Simulation summary

MACE-MPA-0 (machine-learned potential) predicts that SrCoGa in P4/nmm has a volume per atom of 23.9 Å^3/atom. DFT-PBEsol gives CsRb3Se2 in P-4m2 a volume per atom of 43.5 Å^3/atom. PET-MAD-S 1.6 (machine-learned potential) gives Cu₄Si in I4/m (uniaxially strained by +2.25% along [001]) a volume per atom of 11.6 Å^3/atom. DFT-r2SCAN gives potassium nitrite (KNO₂) in Cm a volume per atom of 18.3 Å^3/atom. Experiment gives KNO2 (Cm) a volume of 18.41 Å³/atom (diffraction).